crystal & space group & system & functional & remark & calculated band gap E$_{g}$ [eV] & measured \\
\hline
GeSi$_{5}$C$_{6}$ & P3m1 & uniaxial strain ∥ [11-20]: +1.5% & HSE06@PBE & - & 2.43 & - \\
Sn2AsF & Pmn21 & - & HSE06@PBE & doubtful: the step to a band edge, which was taken from another method's bands, may not hold here & 0.67 & - \\
rhombohedral Ba$_{2}$BiTaO$_{6}$ & - & ε$_{biax}$ = +2.4% in the (10-10) plane & HSE06@PBE & doubtful: the cells may differ in a second way, such as a distortion that only some of them made, so their differences needn't come from the stated change & 3.51 & Ba2BiTaO6 (R-3): band gap 3.2 eV (film, 40 nm, optical absorption) \\
tausonite (strontium titanium oxide) & - & ε$_{biax}$ = -3% in the (111) plane & GW (G0W0 from PBEsol) & - & 3.37 & unstrained SrTiO3 (Pm-3m): band gap 3.2 eV (298 K) \\
TaMoS4 & - & sheet, +3% biaxial strain in its plane & DFT (PBEsol) & - & 0.00 & - \\
NaLiB$_{2}$F$_{8}$ & Amm2 & - & HSE06@PBE & - & 10.47 & - \\
InGaAlAs$_{3}$ & Pmm2 & - & HSE06 hybrid DFT & - & 1.28 & - \\
InGa$_{3}$Sb$_{4}$ & P3m1 & - & DFT (PBEsol) & - & 0.00 & Ga0.75In0.25Sb (alloy, F-43m): band gap 0.5 eV (polycrystal, 300 K, electrical and optical) \\
Ru$_{3}$Cu$_{2}$NiAl$_{6}$ & Cmmm & - & TPSS & - & 0.00 & - \\
Hg2O & Pn-3m & - & HSE06 hybrid DFT & - & 0.00 & - \\
BaPdNiAs2 & I-4m2 & +0.5% biaxial strain in the (110) plane & vdW-DF & - & 0.00 & - \\
Ge$_{5}$Si$_{9}$ & Cm & under +2.4% shear between [001] and [010] & HSE06@PBE & - & 0.99 & - \\
T2-MgAl2C2 & P-3m1 & - & GW (G0W0 from PBEsol) & - & 2.45 & - \\
diarsenic trisulfide & C2/m & using the As$_{2}$Se$_{3}$ cell parameters & GW (G0W0 from PBE) & - & 1.17 & unstrained As2S3 (amorphous): optical gap 2.35 eV \\
SnSiC2 & P63mc & -1.5% uniaxial strain along [0001] & DFT-LDA & - & 1.17 & - \\
Ge2SSe & R-3m & at 0.5 GPa & DFT (PBE) & doubtful: the gap is so narrow that the bands may be crossed or inverted & 0.04 & Ge2SSe (alloy, Pnma) at ambient pressure: band gap 1.38 eV (polarised absorption and photoreflectance) \\
PbMgSe$_{2}$ & R-3m & 1 GPa & HSE06 hybrid DFT & - & 1.17 & - \\
GeSi3 & P21/m & - & HSE03 & - & 0.72 & - \\
dicalcium nitride hydride & P-3m1 & using the Ca$_{2}$NF cell parameters & HSE06 hybrid DFT & - & 2.65 & - \\
cubic perovskite lead titanium oxide & - & - & HSEsol & - & 2.70 & - \\
ScCu$_{2}$ & I4/mmm & ε$_{biax}$ = +1.6% in the (001) plane & DFT-LDA & - & 0.00 & - \\
Sr$_{4}$CuCoN$_{4}$ & C2/m & ε$_{biax}$ = +1% in the (001) plane & r2SCAN meta-GGA & - & 0.18 & - \\
Sn$_{2}$SSe$_{3}$ & P-3m1 & (0001) biaxial strain, ε$_{∥}$ = +1%, ε$_{⊥}$ = 0 & GLLB-SC & - & 1.48 & - \\
RhCu$_{2}$Al$_{3}$ & Fmm2 & 5 GPa & r2SCAN meta-GGA & - & 0.00 & - \\